DFT results

| compound | space group | system | method | remark | calculated E_gap [eV] | measured |
|---|---|---|---|---|---|---|
| CaYPt4In2 | No. 187 | (11-20) surface plane, 9.1 Å film | HSE12 | - | 0.00 | - |
| ZrTi3Nb3 | - | thin film exposing the (001) face, about 15 Å thick (on the ordered crystal's own axes), with Sc for the outermost Zr | OFR2 | - | 0.00 | - |
| calcium tungsten oxide (CaWO4) | No. 13 | - | HSE12+SOC | - | 5.54 | - |
| Nb2Ru6B | No. 225 | (111) surface plane, 13.6 Å film | hybrid DFT (HSE06) | - | 0.00 | - |
| YCuP | No. 109 | (110) surface plane, 5.5 Å film | hybrid DFT (HSE06) | - | 0.48 | - |
| K2SnBr4 | No. 12 | (100) surface plane, 12.4 Å film | HISS | - | 3.86 | - |
| tin monoselenide (SnSe) | No. 11 | 2D sheet, 1 layer | HISS | doubtful: the cells may differ in a second way, such as a distortion that only some of them made, so their differences needn't come from the stated change | 1.58 | SnSe (alpha phase, Pnma): band gap = 1.4 eV (few layers, film, 6 layers, 4.2 K, scanning tunneling spectroscopy) |
| Li2NiIn | No. 216 | - | DFT (r2SCAN) | - | 0.00 | - |
| Ca2ZrO4 | No. 55 | - | hybrid DFT (HSE06) | - | 5.51 | - |
| Hf3SnSe6Te2 | No. 8 | - | r2SCAN+D3(BJ)+SOC | - | 0.00 | - |
| scheelite-type LiBiF4 | - | (101) surface plane, 9.6 Å film | HSE03 | - | 6.13 | - |
| Pd3Ag4 | No. 71 | (100) surface plane, 7.0 Å film | WC | - | 0.00 | - |